Simulation summary

ordered Mg0.25Zn0.75S (P3m1, #156), biaxially strained by +3% in the (0001) plane | LDA | calculated smallest direct gap: 1.927 eV; vs measured: Mg0.25Zn0.75S (alloy, P63mc): band gap = 3.95 eV (film, 300 K, optical transmission)
Al2LuLaO6 (R32, #155) | GGA-PBE | volume: 11 Å³ per atom
ordered Mo0.5W0.5O3 (P4mm, #99) | PET-MAD-S 1.6 (machine-learned potential) | lowest optical phonon at the zone centre (negative if imaginary): -178.4 cm⁻¹
ordered Hf0.75Zr0.25S1.5Se0.5 (Pm, #6) | PBE+D3(BJ) | lattice constant a: 6.298 Å | lattice constant b: 3.641 Å | lattice constant c: 11.69 Å | density: 6.052 g/cm³ | mean distance to the nearest neighbour: 2.561 Å | β of the conventional cell: 90.49 °
ordered Sc0.75Al0.25N (P-43m, #215), -1.5% [110] uniaxial strain | r²SCAN | lowest optical phonon at the zone centre (negative if imaginary): 223.4 cm⁻¹
NiCoMn2 (Pmmm, #47) | r²SCAN | density of states within about 0.4 eV of the Fermi level: 0.795 states/eV per atom | spin polarisation near the Fermi level: -43.41 % | largest spin moment on one atom: 3.470 μB
ordered Hf0.25Zr0.25Ti0.5Se2 (P2/m, #10) | PBE+D3(BJ) | volume: 22 Å³ per atom
MnInSrO4 (I4mm, #107) | CHGNet 0.3.0 (machine-learned potential) (remark: not the ground state; without LO-TO splitting) | highest zone-center phonon: 590 cm⁻¹
VTiO4 (I-4m2, #119), I-4m2 starting geometry | GGA-PBE | lattice constant a: 3.771 Å | lattice constant c: 9.576 Å | density: 3.970 g/cm³ | mean distance to the nearest neighbour: 1.929 Å | shortest distance from V to another atom: 1.922 Å
Pd (I4/mmm, #139) | AM05 | density of states within about 0.2 eV of the Fermi level: 1.484 states/eV per atom | mean Fermi velocity: 4.251 10⁵ m/s
Li2Mg4CoAu (R-3m), +1.2% uniaxial strain along [0001] | GGA-PBEsol | density of states within about 0.2 eV of the Fermi level: 0.530 states/eV per atom | energy relative to the unstrained cell: 0.772 meV/atom | uniaxial stress, positive in tension: 1.304 GPa
MoReS4, sheet, +1.5% biaxial strain in its plane | r²SCAN | work function: 4.6 eV
In2BP2As (Imm2, #44) | PBE0@PBE | calculated smallest direct gap: 1.894 eV
Ti3Mo3C2N4 (P3m1), on the lattice of Hf3Mo3C2N4 | optB86b-vdW | density of states within about 0.4 eV of the Fermi level: 0.512 states/eV per atom
ZrTi3O8 (C2/m), +2% biaxial strain in the (001) plane | r²SCAN | calculated band gap: 2.4 eV
Ga6PAs5 (P3m1, #156) | PET-OMat-S (machine-learned potential) | formation energy: -0.3 eV per atom
AgLi2Cl3 (Immm, #71), biaxially strained by +1.6% in the (100) plane | HSE | calculated band gap: 4.2 eV
CeO2 (P4_2/mnm, #136) | LDA | calculated band gap: 2.2 eV; vs measured: CeO2 (Fm-3m): band gap = 3.2 eV (approximate value)
ordered AlAs0.5Sb0.5 (P3m1, #156) | PET-OMat-S+D3(BJ) (machine-learned potential) | volume: 26 Å³ per atom
ordered GeS0.25Se1.75 (C2, #5), biaxially strained by +1.5% in the (010) plane | GGA-PBE | calculated band gap: 1.7 eV
Ni3Zr (Pm-3m, #221) | AM05 | lowest optical phonon at the zone centre (negative if imaginary): 160.4 cm⁻¹
1T-PdTe2, under 3 GPa pressure | LDA | calculated band gap: 0.0 eV; vs measured: PdTe2 (P-3m1) at ambient pressure: band gap = 0 eV (a metal, no gap)
TiTaN2 (P-6, #174) | LAK (remark: doubtful: it includes the strain energy of another functional's geometry) | formation energy: -1.4 eV per atom
Ni2PCl (P4mm) | rev-vdW-DF2 | density: 4.688 g/cm³ | mean distance to the nearest neighbour: 2.259 Å | lattice constant a: 3.486 Å | lattice constant c: 5.356 Å | mean distance from the Ni site to its 4 nearest neighbours: 2.316 Å